Computed values

GAM predicts that TaTl₂CsSe₄ (space group #121) has a cell volume per atom of 38.5 A^3/atom.

Experiment gives SiO2 (P3221) a volume of 12.58 Å³/atom (298 K, diffraction). PET-OMat-S (machine-learned potential) predicts that SiO2 (space group P21/c) has a cell volume per atom of 12.1 A^3/atom.

WC predicts that molybdenum disulphide (space group #205) (at 2 GPa) (remark: doubtful: it includes the strain energy of another functional's geometry) has an enthalpy referenced to the octahedrally coordinated 1T polymorph of 315.9 meV/atom.

Experimentally, unstrained Cu2ZnSiS4 (Pmn21) has a volume of 18.26 Å³/atom (296 K, diffraction). r2SCAN gives stannite Cu2ZnSiS4 (space group I-42m) (+1.6% biaxial strain in the (110) plane) a cell volume per atom of 18.2 A^3/atom.

optB88-vdW gives PtCo₄Fe (space group #191) (shear strain of +4.5% between the [0001] and [112̄0] directions) a DOS within ~0.2 eV of E_F of 0.846 states/eV per atom, an electron spin polarization in an energy window around E_F of -67.30 % and a largest local magnetic moment (spin contribution) of 2.654 μ_B.

LDA predicts that CoScC (space group #131) (AFM stacking of FM (001) layers) (remark: doubtful) has a largest local magnetic moment (spin contribution) of 0.000 μ_B.

PET-MAD-S 1.6 (machine-learned potential) gives In₂Au₃ (space group #166) (remark: doubtful: it relaxed to a cell whose proportions differ from the given one's by over 8%; without LO-TO splitting) a highest Γ-point phonon frequency of 127 1/cm.

optB88-vdW gives Cd₂Au₃PdCa₂ (space group #156) a calculated bandgap energy of 0.00 eV.

r2SCAN predicts that Al₅InP₆ (space group #21) (under biaxial strain of -1.5% in the (001) plane) has a lattice parameter a of 5.454 Å, a length of lattice vector b of 16.37 Å, a length of lattice vector c of 5.622 Å, a D_calc of 2.882 g/cm^3, an average distance from each atom to its closest neighbor of 2.371 Å and a shortest P–neighbor distance in the first coordination shell of 2.354 Å.

r²SCAN+D3(BJ) gives Sn₂ZrHf₂S₁₀ (space group #164) (at the lattice parameters of Hf₂ZrSn₂Se₁₀) a calculated min. direct gap of 1.941 eV.

DD-PBE0 gives LuSF (space group #166) (shear strain of +2.25% between the [0001] and [112̄0] directions) a calculated bandgap energy of 3.82 eV.

AM05 gives MgAuNb (space group #194) an E_f of -0.09 eV per atom.

r2SCAN gives monoclinic ZrO2 (space group P21/c) (-4.5% uniaxial strain along [001], other dimensions held) an average distance from each atom to its closest neighbor of 2.072 Å, a shortest O–neighbor distance in the first coordination shell of 2.044 Å and a distance from O to its farthest first-shell neighbor of 2.200 Å.

PBEsol gives InRh₂Ti₂ (space group #127) a cell volume per atom of 15.9 A^3/atom.

r2SCAN predicts that CaN₆ (space group #70) (under biaxial strain of -3.6% in the (100) plane) has a calculated min. direct gap of 3.674 eV.

LDA gives Sc₂SeTe₂ (space group #166) (under biaxial strain of +0.8% in the (0001) plane) a calculated min. direct gap of 0.928 eV.

PBEsol predicts that Cd₂SnSTe₂ (space group #12) has a calculated bandgap energy of 0.00 eV.

BLYP predicts that Ba2Ir3Pt (space group C2/m) (remark: doubtful: it includes the strain energy of another functional's geometry) has an E − E(R3̄m ordering) of -2.540 meV/atom.

r2SCAN gives CrRu2 (space group C2/m) (+2.4% biaxial strain in the (001) plane, other dimensions held) a DOS within ~0.2 eV of E_F of 1.008 states/eV per atom, a strain energy per atom of 30.56 meV/atom and a mean in-plane stress (negative in compression) of 15.05 GPa.

PBEsol gives Cu2AlGaO4 (space group R-3m) a cell volume per atom of 10.4 A^3/atom.

HSE06+D3 gives boron monoselenide (space group #42) a lattice parameter a of 3.219 Å, a length of lattice vector b of 14.79 Å, a length of lattice vector c of 5.570 Å, a D_calc of 4.497 g/cm^3 and an average distance from each atom to its closest neighbor of 1.893 Å.

AM05 predicts that Bi₂Ni₂SrBa₃O₁₂ (space group #115) has a calculated bandgap energy of 0.00 eV.

HSE06 predicts that CdCuAgSiTe₄ (space group #82) (under biaxial strain of +1.6% in the (001) plane) has a lattice parameter a of 6.359 Å, a length of lattice vector c of 11.95 Å, a D_calc of 5.651 g/cm^3, an average distance from each atom to its closest neighbor of 2.624 Å, a shortest Ag–neighbor distance in the first coordination shell of 2.785 Å and a distance from Ag to its farthest first-shell neighbor of 2.785 Å.

When YSi2 (P6/mmm) is measured, the volume is 17.53 Å³/atom (diffraction). SevenNet-l3i5 (machine-learned potential) predicts that ThSi2-type YSi2 (space group I41/amd) has a cell volume per atom of 19.4 A^3/atom.

AM05 gives GaNiPtTi (space group #216) a cell volume per atom of 13.7 A^3/atom.

LDA gives ZrHf₄STe₉ (space group #8) (remark: doubtful: it includes the strain energy of another functional's geometry) an E_f of -0.90 eV per atom.

PBEsol gives Co₃Ru₄W (space group #35) (at 1.5 GPa) a DOS within ~0.2 eV of E_F of 1.147 states/eV per atom, an electron spin polarization in an energy window around E_F of 4.17 % and a largest local magnetic moment (spin contribution) of 0.546 μ_B.

r2SCAN predicts that CoNi4Cu2 (space group C2/m) has a lattice parameter a of 10.70 Å, a length of lattice vector b of 2.483 Å, a length of lattice vector c of 6.104 Å, a D_calc of 9.246 g/cm^3, an average distance from each atom to its closest neighbor of 2.457 Å and a lattice angle β of the conventional cell of 111.3 degrees.

PBEsol predicts that CoRhCl6 (space group R-3) (at 3 GPa) (remark: doubtful: the gap is so narrow that the bands may be crossed or inverted) has a calculated bandgap energy of 0.11 eV.

HSEsol predicts that Cs2CrF4 (space group I4/mmm) (remark: not the ground state) has a magnetic moment per atom of 0.00 μB/atom.

HSE06 predicts that NbTa₃Zr₂N₂ (space group #99) has a DOS within ~0.2 eV of E_F of 0.462 states/eV per atom.

HSE06 gives Cu₃Rh₂ (space group #166) a DOS within ~0.2 eV of E_F of 0.590 states/eV per atom, a Voigt–Reuss–Hill shear modulus of 81.98 GPa, a Hill Young's modulus E_H of 213.4 GPa, an elastic stiffness c11 of 339.6 GPa, an elastic stiffness c12 of 116.6 GPa and an elastic stiffness c13 of 105.2 GPa.